Calculated properties

At the SevenNet-0 (machine-learned potential) level, MnNi2Ga (#123) (in the MnIr2Ga lattice) (remark: doubtful: it relaxed to a cell whose proportions differ from the given one's by over 8%) shows a lowest zone-center optical phonon frequency (negative if imaginary) of 43.78 cm⁻¹.
At the BEEF-vdW level, Ir2GaAl (#123) shows a lowest zone-center optical phonon frequency (negative if imaginary) of 82.23 cm⁻¹.
At the r2SCAN+D3(BJ)-ATM level, HfSnO4 (C2/m) shows a theoretical smallest direct gap of 3.790 eV.
According to r²SCAN, ZnTiF6 (Fm-3m) (remark: doubtful) has a reciprocal of the direction-averaged inverse hole effective mass of 1.227 mₑ.
At the HISS+SOC level, Ge7Si (#8) (shear strain of +4.5% between the [100] and [010] directions) shows a theoretical band gap of 0.85 eV.
At the LDA level, SnSiS2Se2 (C2) shows a reciprocal of the direction-averaged inverse hole effective mass of 0.530 mₑ, a VRH shear modulus G of 13.32 GPa, an E_VRH of 33.54 GPa, a VRH Poisson's ratio of 0.259 and a longitudinal wave velocity of the polycrystalline aggregate of 3.151 km s⁻¹.
At the PET-OMAD-S (machine-learned potential) level, HfTa2NbC4 (#25) shows a volume of 11.2 Å^3/atom.
At the PET-OMat-S (machine-learned potential) level, PbCdS2 (#166) shows a formation energy from the elements of -0.52 eV atom⁻¹.
At the r²SCAN level, Zn2SiO4 (zinc orthosilicate) (#74) shows a volume of 9.7 Å^3/atom. As measured, Zn2SiO4 (R-3) has a volume of 12.46 Å³/atom (diffraction).
According to TM, Ru2N (#194) has a theoretical band gap of 0.00 eV.
At the PET-MAD-S 1.6 (machine-learned potential) level, MgAu2ZnIn (#156) shows a lowest zone-center optical phonon frequency (negative if imaginary) of 55.01 cm⁻¹.
According to MACE-MPA-0 (machine-learned potential), RbO3 (rubidium ozonide) (#4) (remark: doubtful: it relaxed to a cell whose proportions differ from the given one's by over 8%) has a volume of 19.5 Å^3/atom.
At the HSE06 level, ScAlGa (#63) shows a formation energy from the elements of -0.55 eV atom⁻¹.
At the PBEsol level, NbRh2Zn (#139) shows a Debye temperature from elastic constants of 384.9 K.
According to r²SCAN, HfPt5Al (#123) has a phonon-induced electrical resistivity parallel to the basal plane at 300 K of 7.219 μΩ cm, a ρ_ph(300 K) along c of 16.56 μΩ cm, an electron-phonon coupling parameter of 0.157 and a 300 K electron mean free path of 27.04 nm.
At the HSE06 level, GaAl4As2P3 (#119) shows a theoretical band gap of 2.07 eV.
According to PET-OMAD-S (machine-learned potential), Ca2SbI (#166) has a volume of 33.3 Å^3/atom.
According to LDA, PbTe (lead monotelluride) (#194) has a highest phonon frequency at q = 0 for the cell used in the calculation of 109.4 cm⁻¹.
At the PBEsol level, LaCoAl (#12) shows an electron-phonon coupling parameter of 0.394 and a 300 K electron mean free path of 3.817 nm.
According to PBEsol, CaV2O6 (calcium metavanadate) (#12) (uniaxial strain ε = +1% along [001]) has a volume of 15.0 Å^3/atom.
At the PBEsol level, TmBi2O4Br (P4/mmm) (+0.75% biaxial strain in the (001) plane) shows a net magnetization of 0.25 Bohr magnetons per atom.
At the PBEsol level, Ca2La4Sn2CN (I4/mmm) (remark: doubtful: the cell and its end members may not have kept one structure) shows a ΔH_mix relative to CaLa2SnN (P4/mmm) and CaLa2SnC (P4/mmm) of -4.752 meV per atom.
According to LAK, TaNbW6 (#123) has a volume of 16.7 Å^3/atom.
According to r²SCAN, La2Cu2GeAl (#187) (in the La2Cu2GeSn lattice) has a density of states within about 0.2 eV of the Fermi energy of 0.782 states/eV per atom, a directionally averaged bare plasma frequency of 3.054 eV, an in-plane Drude plasma frequency of 3.418 eV, a c-axis unscreened plasma energy of 2.147 eV, an orientationally averaged ρλ figure of merit of 18.45 10⁻¹⁶ Ω m² and an in-plane ρ_0 × λ (⊥ c) of 16.18 10⁻¹⁶ Ω m².